## ordered GaTe0.5Se0.5 (space group R3m, no. 160), two-dimensional (2D) nanosheet, 1L
r²SCAN results
computed smallest direct gap: 1.690 eV
experimental value: GaTe0.5Se0.5 (alloy, monoclinic, C2/m): band gap 1.8 eV (nanostructure, photoluminescence)

## ordered GaP0.5As0.5(11-20) surface (space group P3m1, no. 156), 7.8 Å thick
HSE06@PBE results
computed smallest direct gap: 2.446 eV
experimental value: GaP0.5As0.5 (alloy, F-43m): smallest direct gap 2.04 eV (polycrystal, 1e+17 carriers per cm³, 300 K, electroreflectance)